Computed values

We ran HSE06 on YO(IO3) (Pca21) and found that its computed direct gap Eg^dir is 4.20 eV and its computed band gap including spin-orbit coupling is 3.99 eV.
When SnZrHfSrO6 (R3, rhombohedral) is calculated with HSE06, the computed direct gap Eg^dir is 4.44 eV.
We ran HSE06+D3 on TlOH (Pnma, orthorhombic) and found that its computed direct gap Eg^dir is 3.10 eV and its volumetric mass density is 7.22 g/cm^3. Measurements on TlOH (phase not stated) find a density of 7.44 g/cm³ (298 K).
When Re2BaO8 (I-4, tetragonal) is calculated with HSE06, the computed direct gap Eg^dir is 5.56 eV.
We ran HSE06 on Ge2TeO6 (P-31m, trigonal) and found that its computed direct gap Eg^dir is 3.18 eV, its volumetric mass density is 6.27 g/cm^3 and its formation energy with respect to competing phases is 132 meV per atom.
When Nb2Pt2GaAl (P-4m2) is calculated with HSE06, the computed direct gap Eg^dir is 0.74 eV, the volumetric mass density is 10.25 g/cm^3 and the formation energy with respect to competing phases is 39 meV per atom.
We ran r²SCAN+rVV10 on chlorosodalite (Al3Na4Si3O12Cl) and found that its computed direct gap Eg^dir is 5.33 eV.
We ran HSE06 on InTlCs2F6 (Fm-3m, cubic) and found that its computed direct gap Eg^dir is 6.01 eV, its volumetric mass density is 5.32 g/cm^3 and its formation energy with respect to competing phases is -10 meV per atom.
When AlCd2Li2P3 (Imm2, orthorhombic) is calculated with HSE06, the computed direct gap Eg^dir is 2.06 eV.
When LuTlLi2O4 (Pmc21, orthorhombic) is calculated with r2SCAN, the computed direct gap Eg^dir is 2.14 eV.
When InSCl (Pmmn, orthorhombic) is calculated with r²SCAN+rVV10, the computed direct gap Eg^dir is 2.12 eV.
We ran HSE06+D3 on SnGeI4 (P2/m) and found that its computed direct gap Eg^dir is 2.30 eV, its computed band gap including spin-orbit coupling is 2.11 eV, its volumetric mass density is 5.33 g/cm^3 and its formation energy with respect to competing phases is 9 meV per atom.
When TiHgAg2S4 (I-4, tetragonal) is calculated with HSE06, the computed direct gap Eg^dir is 2.17 eV and the computed band gap including spin-orbit coupling is 1.65 eV.
When W3Y2Rb2O13 (C2/c, monoclinic) is calculated with r2SCAN, the computed direct gap Eg^dir is 3.71 eV.
When Li3C2N3O (P3m1, trigonal) is calculated with HSE06, the computed direct gap Eg^dir is 4.20 eV, the volumetric mass density is 1.63 g/cm^3 and the formation energy with respect to competing phases is 116 meV per atom.
When CuLa2CsTeS3 (Cmcm, orthorhombic) is calculated with HSE06, the computed direct gap Eg^dir is 2.39 eV.
We ran HSE06 on SnBaF5 (I4/mmm, tetragonal) and found that its computed direct gap Eg^dir is 5.43 eV.
When BiSrCsO3 (P3, trigonal) is calculated with r2SCAN, the computed direct gap Eg^dir is 3.41 eV.
When Hg2CdBr6 (C222) is calculated with r²SCAN+rVV10, the computed direct gap Eg^dir is 2.01 eV.
We ran HSE06 on B3AsSe3S3 (Pa-3, cubic) and found that its computed direct gap Eg^dir is 3.16 eV.
We ran r²SCAN+rVV10 on orthorhombic inverse perovskite Sr3SiO and found that its computed direct gap Eg^dir is 0.48 eV. Experiment gives it an optical gap of 0.84 eV (from a Tauc plot for a direct gap, at room temperature, by diffuse reflectance, on a pressed powder).
We ran HSE06 on RbGeIO6 (P312) and found that its computed direct gap Eg^dir is 4.72 eV and its computed band gap including spin-orbit coupling is 4.62 eV.
When AgBr (P-3m1, trigonal) is calculated with vdW-DF-cx, the computed direct gap Eg^dir is 1.14 eV. As measured, AgBr (phase not stated) has a smallest direct gap of 4.44 eV (4.2 K, exciton peak plus binding energy, optical absorption).
When Sc2NaKO4 (R-3m, rhombohedral) is calculated with PBEsol, the computed direct gap Eg^dir is 4.36 eV.
When tetragonal TiMg2O4 is calculated with HSE06, the computed direct gap Eg^dir is 5.24 eV.
When Li2Ge3ON4 (P21) is calculated with HSE06, the computed direct gap Eg^dir is 4.47 eV.
When LiSi2As3 (Cc, monoclinic) is calculated with HSE06, the computed direct gap Eg^dir is 1.45 eV.
We ran HSE06 on Ge2MoSe2F4 (P-6m2, hexagonal) and found that its computed direct gap Eg^dir is 1.52 eV.
When H3OPbI3 (R-3, rhombohedral) is calculated with HSE06, the computed direct gap Eg^dir is 3.83 eV.
We ran HSE06 on Cd2BaI2Br4 (I4/mmm, tetragonal) and found that its computed direct gap Eg^dir is 1.03 eV.
When HfKCsCl6 (P63mc, hexagonal) is calculated with HSE06, the computed direct gap Eg^dir is 5.53 eV.
We ran HSE06 on TaNaSe2 (P63/mmc, hexagonal) and found that its computed direct gap Eg^dir is 1.66 eV.